Calculated properties

crystal, space group, system, functional, remark, result, measured
ferroelectric orthorhombic HfO2, -, Hf-site Ce, r2SCAN with HSE06 band edges, further charges may be stable, (0/-) acceptor level above the valence band 3.68 eV; (0/-) acceptor level below the conduction band 2.40 eV, -
(110)-oriented CoSbS surface, "P2_13, cubic", "terminated by a half-occupied layer of S, with Co beneath", DFT-r2SCAN, -, outward relaxation of surface S atoms relative to the slab center -0.22 Å, -
Y3.75Sc1.25Ge3, "P6_3/mcm, hexagonal", random-alloy phase, DFT-r2SCAN, -, ΔE_mix 24.9 meV/atom; regular-solution interaction parameter 0.213 eV per shared site; density 5.26 g cm⁻³; unit-cell volume increase over the Vegard value 0.5 %, -
Ni0.25Pt0.75Si, "Pnma, orthorhombic", random-alloy phase, DFT-r2SCAN, -, ΔE_mix 5.3 meV/atom; regular-solution interaction parameter 0.056 eV per shared site; density 10.96 g cm⁻³; unit-cell volume increase over the Vegard value 0.6 %, -
Dy3Fe2Si3, Cmcm, "(021) surface, ending in Si over DyFe", DFT-r2SCAN, -, E_vac − EF 2.57 eV, -
Gd3NbO7, C2221, "(011) surface, ending in O over O and O", DFT-r2SCAN, -, local magnetic moment of the topmost Gd atoms 6.84 μB, -
(100)-oriented alpha-GeS surface, -, "Ge-terminated, with S beneath, from the bulk band edges", DFT-HSE06, -, IP 5.11 eV, "GeS (orthorhombic layered, Pnma): ionisation energy 5.74 eV (XPS)"
(110)-oriented Ca5Zn3 surface, "I4/mcm, tetragonal", "terminated by a half-occupied layer of Ca2Zn2, with 2 Ca beneath", DFT-r2SCAN, -, surface energy γ 0.74 J m-2, -